Calculated properties

Experiment gives unstrained Cu3NaF7 (C2/c) a volume of 12.06 Å³/atom (diffraction). According to PET-OMat-S (machine-learned potential), Cu3NaF7 (C2/c) (-3% biaxial strain in the (010) plane) has a cell volume per atom of 12.2 A^3/atom. According to DFT-HSE06, a sheet of WMoSe4 (+2% biaxial strain in its plane) has a calculated minimum direct band gap of 1.741 eV. According to GW (G0W0 from PBEsol), ordered Sn0.2Si0.8C (P3m1) has a calculated minimum direct band gap of 3.276 eV. According to revPBE+SOC, a sheet of Zn2PBr (+0.75% uniaxial strain along a shortest lattice vector) (remark: doubtful) has an E_vac − E_VBM of 4.11 eV. According to MACE-MPA-0 (machine-learned potential), In2NAs (P3m1) has a cell volume per atom of 21.9 A^3/atom. At the DFT-r2SCAN level, MgGaAlO4 (R3m) (at 9 GPa) shows a calculated E_gap of 4.01 eV. According to DFT-PBEsol, ordered Ba0.5Ca0.5TiO3 (R3m) has a cell volume per atom of 12.1 A^3/atom. At the DFT-r2SCAN level, IrWO6 (P4/mmm) (-1.2% uniaxial strain along [001]) shows a ⟨ε_⊥⟩ of 0.106 %. At the PET-OMat-S+D3(BJ) (machine-learned potential) level, MoSnS4 (P-6m2) (+4.5% uniaxial strain along [0001]) shows a cell volume per atom of 20.4 A^3/atom. At the DFT-PBE level, ordered Hg0.5Zn0.5PtF6 (P-1) shows a density of 6.439 g/cm3, a ⟨d_NN⟩ of 1.989 Å, a unit cell dimension a of 5.153 Å, a lattice parameter b of 5.572 Å, a cell parameter along the c axis of 9.332 Å and a mean Hg-site bond distance (CN = 6) of 2.339 Å. Measurements on Ga0.25Al0.75N (alloy, P63mc) find a band gap of 5.2 eV (film, doped, 295 K, photoluminescence). At the PBEsol+D3 level, ordered Ga0.25Al0.75N (P-43m) (at 16 GPa) shows a calculated E_gap of 3.35 eV. At the DFT-PBEsol level, CoPdSi2 (P21) (-1% biaxial strain in the (001) plane) shows a unit cell dimension a of 4.544 Å, a lattice parameter b of 4.566 Å, a cell parameter along the c axis of 4.668 Å, a density of 7.599 g/cm3, a ⟨d_NN⟩ of 2.373 Å and a shortest Co nearest-neighbour distance of 2.337 Å. At the DFT-PBEsol level, CdBeSeTe (R3m) shows a cell volume per atom of 20.3 A^3/atom. Experimentally, ZrO2 (monoclinic, P21/c) has a smallest direct gap of 5.3 eV (electron energy loss spectroscopy). According to GW (G0W0 from PBE), c-ZrO2 has a calculated minimum direct band gap of 5.120 eV. At the DFT-PBE level, GaInNAs (Pmm2) shows a formation energy from the elements of 0.03 eV atom⁻¹. According to SevenNet-l3i5+D3(BJ) (machine-learned potential), SnTiSSe3 (P3m1) has a formation energy from the elements of -0.78 eV atom⁻¹.